At the r2SCAN level, tetragonal ordered CdS0.2Te0.8 (No. 82) (+1.12% shear strain between [001] and [110]) shows a softest optical mode frequency at q = 0 (negative if unstable) of 41.32 cm-1. According to HSE06, PdRh2 (I4/mmm) has a softest optical mode frequency at q = 0 (negative if unstable) of 132.0 cm-1. According to SevenNet-0 (machine-learned potential), Ta2AgPd3 (Pm) has a Debye temperature Θ_D from the average sound velocity of 222.9 K. At the r2SCAN level, monoclinic Cs3Bi3SeS5 (No. 8) shows an average distance from Se to its 3 nearest neighbors of 2.971 Å and an average distance from S to its 3 nearest neighbors of 2.868 Å. According to r2SCAN+rVV10, orthorhombic WRuCoNi (No. 47) (+2% biaxial strain in the (001) plane) has a calculated energy gap of 0.00 eV. According to v2-sregTM, trigonal ordered Hf1.5Zr0.5Al (No. 164) (on the lattice of Hf3NbAl2) has an electronic DOS in a window of about ±0.2 eV centered on the Fermi energy of 0.882 states/eV per atom. According to rVV10, monoclinic Hf2SnS4TeSe (No. 8) has an enthalpy of formation of -1.08 eV atom⁻¹. At the rVV10 level, TiPtS2Se2 (P-3m1) (at 1.5 GPa) shows an electronic DOS in a window of about ±0.2 eV centered on the Fermi energy of 0.231 states/eV per atom. At the rVV10 level, trigonal TiSnPtSe6 (No. 156) shows an electronic DOS in a window of about ±0.2 eV centered on the Fermi energy of 0.263 states/eV per atom, a modulus of rigidity (Hill average) of 20.51 GPa, a VRH-averaged elastic modulus E of 52.86 GPa, a single-crystal elastic constant C11 of 113.9 GPa, a single-crystal elastic constant C12 of 36.20 GPa and a single-crystal elastic constant C13 of 22.85 GPa. According to PBEsol, CdBeSe2 (I-42d) has a calculated energy gap of 1.79 eV. At the PBEsol level, Pt2Mo-type VNi2 (No. 71) (-1.6% biaxial strain in the (010) plane) shows a volume per atom of 10.9 A^3/atom. Measurements on unstrained VNi2 (Immm) find a volume of 11.57 Å³/atom (diffraction). At the HSE06 level, 211 MAX phase Zr2AlC shows a softest optical mode frequency at q = 0 (negative if unstable) of 70.11 cm-1.